## C$_{4}$H$_{12}$Cl$_{2}$CoN$_{20}$ (P4nc), P = 8 GPa
DFT-r2SCAN results
magnetization M: 0.0 μB/atom

## Ca3SiO (Imma), -3% biaxial strain in the (010) plane
DFT-r2SCAN results
d$_{max}$ from Si to its first coordination shell: 3.436 angstrom
relative change in the (010) interplanar spacing: 1.329 %

## NbSnZn$_{2}$ (P4/mmm)
MS-B86bl results
formation energy: -0.1 eV atom⁻¹

## As$_{4}$Ga$_{3}$In$_{4}$P$_{3}$ (R3m), P = 1.5 GPa
DFT-HSE06 results
theoretical energy gap: 0.9 eV

## Pd$_{3}$Rh (Pmmn)
PBEsol+SOC results
remark: doubtful
theoretical energy gap: 0.0 eV

## AlAs$_{2}$In$_{5}$P$_{4}$ (P3m1), (11$\bar{2}$0) biaxial strain, ε = +2%
DFT-r2SCAN results
total energy per atom referenced to zero strain: 8.485 meV atom⁻¹
⟨σ$_{∥}$⟩ (tension positive): 2.597 GPa

## Mo$_{2}$Te$_{6}$W (C2/m)
rVV10 results
remark: doubtful: the average over energy may be far from the value at the Fermi level itself, and can even change the other way
DOS within ~0.2 eV of E$_{F}$: 0.594 states/eV per atom

## C$_{6}$H$_{12}$S$_{2}$ (P$\bar{1}$)
GLLB-SC results
theoretical energy gap: 4.0 eV

## zinc telluride (P6$_{4}$22), (10$\bar{1}$0) biaxial strain, ε = -1%
bond-order (force field) results
average volume per atom: 24 Å³ per atom
lab value: unstrained ZnTe (F-43m): volume 28.08 Å³/atom (diffraction)

## FeH$_{6}$Pb$_{2}$ (Fm$\bar{3}$m)
DFT-HSE06 results
theoretical energy gap: 1.6 eV

## C12H8N2O4 (P-1), at 1 GPa
r2SCAN+D3(BJ) results
electron band mass: 0.94 mₑ

## tetracobalt nitride (Pm$\bar{3}$m), under uniaxial strain of -1% in the [001] direction
SCAN results
magnetization M: 1.3 μB/atom

## PtSi$_{4}$Ti$_{2}$Zr (Pm), (001) biaxial strain, ε = +0.8%
DFT-PBEsol results
DOS within ~0.2 eV of E$_{F}$: 0.597 states/eV per atom
total energy per atom referenced to zero strain: 1.101 meV atom⁻¹
⟨σ$_{∥}$⟩ (tension positive): 1.352 GPa

## CGeRu$_{2}$Tb (Cmcm)
DFT-PBEsol results
D$_{calc}$: 9.708 g/cm3
mean distance to the closest neighbouring atom: 2.139 angstrom
lattice parameter a: 3.843 angstrom
b lattice parameter: 11.04 angstrom
lattice constant c: 7.185 angstrom
average nearest-neighbor distance at the 4-coordinate Tb site: 2.681 angstrom

## Hf$_{3}$S$_{4}$SeTe (P3m1), (0001) biaxial strain, ε = -0.8%
DFT (LDA) results
DOS within ~0.2 eV of E$_{F}$: 0.203 states/eV per atom

## Hf$_{4}$N (Cmce), P = 7.5 GPa
MS-PBEl results
DOS within ~0.2 eV of E$_{F}$: 0.580 states/eV per atom

## CrF$_{6}$Fr (R$\bar{3}$m), magnetic moments reversed on every other (0001) plane
DFT-r2SCAN results
D$_{calc}$: 4.473 g/cm3
mean distance to the closest neighbouring atom: 1.952 angstrom

## Hf5Ni4Ge (P4/mmm)
HISS results
DOS within ~0.2 eV of E$_{F}$: 0.468 states/eV per atom

## VW$_{2}$ (I4/mmm)
OFR2 results
average volume per atom: 15 Å³ per atom

## As$_{2}$V$_{3}$ (P4/m), (110) biaxial strain, ε = -3%
PBEsol+DMFT results
largest local d moment surviving at long times in the paramagnet: 1.115 μB
maximum equal-time d-shell moment: 2.152 μB
quasiparticle mass enhancement factor m*/m$_{b}$: 1.630

## B2 indium monotelluride
SCAN results
DOS within ~0.2 eV of E$_{F}$: 0.626 states/eV per atom
mean Fermi speed: 7.426 10⁵ m/s

## Au2AgIn2Sn (R3m), -2.4% biaxial strain in the (0001) plane
DFT-r2SCAN results
relative change in the (0001) interplanar spacing: 3.163 %

## Ca$_{3}$O$_{7}$V$_{2}$ (I4/mmm)
DFT-PBEsol results
DOS within ~0.4 eV of E$_{F}$: 0.288 states/eV per atom
spin polarization P close to the Fermi level: 2.05 %
maximum spin magnetic moment on a single atom: 0.063 μB

## TiO2 (Cmc21)
rigid-ion Morse (force field) results
average volume per atom: 23 Å³ per atom
lab value: TiO2 (P42/mnm): volume 10.41 Å³/atom (diffraction)

## ordered Ni$_{3}$In$_{0.5}$Al$_{0.25}$Ga$_{0.25}$ (I4/mmm)
DFT-r2SCAN results
remark: doubtful: it includes the strain energy of another functional's geometry
formation energy: -0.2 eV atom⁻¹

## Mg$_{2}$S$_{7}$Zn$_{5}$ (R3m)
r2SCAN+rVV10 results
electron band mass: 0.22 mₑ

## BaMg$_{2}$O$_{8}$P$_{2}$ (P$\bar{3}$), -3% biaxial (0001) strain at constant perpendicular cell length
TASK results
remark: doubtful
orientationally averaged effective hole mass (harmonic average): 5.107 mₑ

## ordered La$_{2}$GeS$_{0.5}$Se$_{0.5}$ (Imma), Imma-type order, 62% pairs of dissimilar atoms
rMS-RPBEl results
remark: doubtful: it includes the strain energy of another functional's geometry
energy difference ΔE with respect to the P2/m ordered configuration: -11.00 meV atom⁻¹

## Ca$_{2}$NiO$_{4}$ (I4/mmm), magnetic moments reversed on every other (101) plane
DFT-PBEsol results
average volume per atom: 11 Å³ per atom

## ordered Cs$_{1.5}$Na$_{0.5}$AuSb (Pm)
DFT-HSE06 results
theoretical energy gap: 1.4 eV

## Co$_{6}$SbSi (P4/mmm), under uniaxial strain of -2.25% in the [001] direction
DFT-PBEsol results
remark: doubtful
applied uniaxial stress (σ > 0 for tension): -3.432 GPa

## K$_{2}$MnO$_{8}$PbV$_{2}$ (P$\bar{3}$m1)
N12 results
remark: doubtful: it includes the strain energy of another functional's geometry
formation energy: -1.9 eV atom⁻¹